Simulation summary

At the PBE level, wurtzite GaN (No. 186) (under biaxial strain of +2.4% in the (11-20) plane) shows a total energy per atom referenced to zero strain of 14.67 meV per atom and a direction-averaged in-plane stress σ<sub>ip</sub> (positive for tension) of 8.258 GPa.
At the PBE level, Al<sub>2</sub>O<sub>3</sub> (aluminum oxide) (No. 58) (under 8 GPa) (remark: doubtful) shows a hole eff. mass (directional harmonic avg.) of 2.358 m_e.
Experimentally, ZrNi (Cmcm) at ambient pressure has a volume of 16.65 Å³/atom (diffraction). At the PBEsol level, the Zr-Ni compound ZrNi (No. 187) (under 7.5 GPa) shows a V/N of 17 Å³ per atom.
At the PBEsol level, ordered Zn<sub>0.5</sub>Hg<sub>0.5</sub>S (No. 115) (uniaxially strained by +1.5% along [100], zero transverse strain) shows a softest optical mode frequency at q = 0 (negative if unstable) of 43.22 cm⁻¹.
According to rigid-ion Morse (force field), SnSiO4 (P21) (remark: doubtful: it relaxed to a cell whose proportions differ from the given one's by over 8%) has a bulk modulus of 23 GPa.
According to PBE, Ti8Al4CN3 (P2/m) (+1% biaxial strain in the (001) plane) has a maximum first-shell bond length around nitrogen of 2.101 Å and a perpendicular strain ε<sub>⊥</sub> along the (001) normal of -0.575 %.
At the PBE level, KBe2BO3H2 (R32) shows a V/N of 12 Å³ per atom.
According to WC, Sr<sub>2</sub>RuPbO<sub>6</sub> (strontium ruthenium lead oxide) (No. 87) has a total density of states (TDOS) at E<sub>F</sub> of 0.226 states/eV per atom, a spin polarization near E<sub>F</sub> of -52.13 % and a maximum local spin moment of 1.459 μB.
According to PBE+U, CuTlSe<sub>2</sub> (copper thallium selenide) (No. 122) (+1.5% biaxial (001) strain at constant perpendicular cell length) has a total energy per atom referenced to zero strain of 3.464 meV per atom and a direction-averaged in-plane stress σ<sub>ip</sub> (positive for tension) of 1.377 GPa.
According to PBE, ordered Ba<sub>0.5</sub>Sr<sub>0.5</sub>HfO<sub>3</sub> (No. 123) (under 3 GPa) has a V/N of 14 Å³ per atom.
According to SCAN, In<sub>5</sub>GaAs<sub>6</sub> (indium gallium arsenide) (No. 115) has a V/N of 27 Å³ per atom.
According to LDA, Fe5NiO8 (R-3m) (-0.5% biaxial strain in the (0001) plane) (remark: not the ground state; doubtful: the cells may be in different spin or electronic states, so their differences needn't come from the stated change) has a magnetic moment per atom of 1.3 μB per atom.
According to PBE+U, Ca<sub>2</sub>Ni<sub>2</sub>Ta<sub>3</sub>O<sub>10</sub> (calcium nickel tantalum oxide) (No. 42) has a magnetic moment per atom of 0.1 μB per atom.
According to PBE+D3(BJ), MoCrO6 (Pm) has a bulk modulus of 22 GPa.
At the HSE06@PBE level, MgI2 (P63mc) shows a calculated minimum direct band gap of 4.763 eV.
According to PBEsol, InAlSb2 (Cm) has a shortest center-to-vertex distance in the Sb coordination polyhedron of 2.820 Å and a maximum first-shell bond length around antimony of 3.080 Å.